According to DFT-PBEsol, Cl1 H1 K2 in P4/mmm, tetragonal has an isotropic aggregate V$_S$ of 2.455 km s⁻¹ and a Debye temperature derived from elastic moduli of 269.2 K. At the PET-OMAD-S (machine-learned potential) level, ordered CdTe$_{0.75}$Se$_{0.25}$ in Cm, monoclinic shows an isotropic aggregate V$_S$ of 1.505 km s⁻¹ and a Debye temperature derived from elastic moduli of 157.8 K. At the DFT-PBEsol level, ordered Cd$_{0.5}$Hg$_{0.5}$Te in P-4m2, tetragonal shows an isotropic aggregate V$_S$ of 1.407 km s⁻¹ and a Debye temperature derived from elastic moduli of 144.8 K. At the DFT (LDA) level, ordered Cs$_{0.75}$K$_{0.25}$H in Pm-3m, cubic shows an isotropic aggregate V$_S$ of 1.578 km s⁻¹ and a Debye temperature derived from elastic moduli of 174.0 K. At the DFT (LDA) level, B2 N1 P1 in P-4m2, tetragonal shows an isotropic aggregate V$_S$ of 8.269 km s⁻¹ and a Debye temperature derived from elastic moduli of 1324 K. At the DFT-PBEsol level, calcium magnesium nitride in P-3m1, trigonal (-2.4% equibiaxial strain in (0001)) shows an isotropic aggregate V$_S$ of 5.143 km s⁻¹ and a Debye temperature derived from elastic moduli of 728.7 K. According to PET-OMAD-S (machine-learned potential), Hf3TiN4 in Pm-3m has an isotropic aggregate V$_S$ of 3.577 km s⁻¹ and a Debye temperature derived from elastic moduli of 532.5 K. At the DFT-PBEsol level, Hf3GeO8 in Immm shows an isotropic aggregate V$_S$ of 3.469 km s⁻¹ and a Debye temperature derived from elastic moduli of 509.0 K. According to PBE+D3(BJ), Al1 Ga1 O3 in R3m, rhombohedral (+1% equibiaxial strain in (0001)) has an isotropic aggregate V$_S$ of 2.739 km s⁻¹ and a Debye temperature derived from elastic moduli of 420.2 K. According to DFT (LDA), Be1 Se4 Zn3 in P-43m, cubic has an isotropic aggregate V$_S$ of 2.542 km s⁻¹ and a Debye temperature derived from elastic moduli of 309.7 K. At the DFT-PBE level, Na4I3Cl in Pm-3m shows an isotropic aggregate V$_S$ of 1.688 km s⁻¹ and a Debye temperature derived from elastic moduli of 175.9 K. At the DFT-PBEsol level, ordered Al$_{0.5}$Ga$_{0.5}$N in P-4m2, tetragonal shows an isotropic aggregate V$_S$ of 4.851 km s⁻¹ and a Debye temperature derived from elastic moduli of 723.3 K. According to PET-OMAD-S (machine-learned potential), Ca3 Cd1 O4 in Pm-3m, cubic has an isotropic aggregate V$_S$ of 3.878 km s⁻¹ and a Debye temperature derived from elastic moduli of 540.2 K. At the PET-OMAD-S (machine-learned potential) level, ordered Ba$_{1.5}$Sr$_{0.5}$NBr in Pm, monoclinic shows an isotropic aggregate V$_S$ of 1.975 km s⁻¹ and a Debye temperature derived from elastic moduli of 217.6 K. According to DFT-PBEsol, Ga2AlN3 in I-4m2 (+1% biaxial strain in the (001) plane) has an isotropic aggregate V$_S$ of 4.587 km s⁻¹ and a Debye temperature derived from elastic moduli of 678.6 K. According to DFT-PBEsol, In1 Na1 Se2 in R-3m, rhombohedral (+3.6% equibiaxial strain in (0001)) has an isotropic aggregate V$_S$ of 2.049 km s⁻¹ and a Debye temperature derived from elastic moduli of 232.2 K. At the DFT (LDA) level, Ca1 H1 Sc1 Si1 in P-6m2, hexagonal shows an isotropic aggregate V$_S$ of 3.354 km s⁻¹ and a Debye temperature derived from elastic moduli of 426.4 K. At the DFT-PBEsol level, wurtzite gallium mononitride (+1.6% equibiaxial strain in (11-20)) shows an isotropic aggregate V$_S$ of 4.211 km s⁻¹ and a Debye temperature derived from elastic moduli of 613.9 K. In the lab, unstrained GaN (P63mc) shows a transverse speed of sound of 4.444 km/s (single crystal, average of measured single-crystal elastic constants). In the lab, unstrained GaN (wurtzite, P63mc) shows a Debye temperature of 600 K. At the PET-OMAD-S (machine-learned potential) level, Ru2 Si1 Ti1 in P4/mmm, tetragonal shows an isotropic aggregate V$_S$ of 3.935 km s⁻¹ and a Debye temperature derived from elastic moduli of 553.0 K. At the PET-OMAD-S (machine-learned potential) level, BaLi in Pm-3m shows an isotropic aggregate V$_S$ of 1.461 km s⁻¹ and a Debye temperature derived from elastic moduli of 140.3 K. At the PET-OMAD-S (machine-learned potential) level, Ag3 Mg4 Ni1 Sb4 in P-43m, cubic shows an isotropic aggregate V$_S$ of 1.997 km s⁻¹ and a Debye temperature derived from elastic moduli of 240.4 K. At the DFT-PBEsol level, GaBAsSb in R3m (+0.8% biaxial strain in the (0001) plane) shows an isotropic aggregate V$_S$ of 3.194 km s⁻¹ and a Debye temperature derived from elastic moduli of 383.8 K. According to DFT-PBEsol, Ca3 Pb1 Se4 in Pm-3m, cubic has an isotropic aggregate V$_S$ of 2.491 km s⁻¹ and a Debye temperature derived from elastic moduli of 277.0 K. At the PET-OMAD-S (machine-learned potential) level, NbVIr6 in Fm-3m shows an isotropic aggregate V$_S$ of 3.260 km s⁻¹ and a Debye temperature derived from elastic moduli of 444.9 K.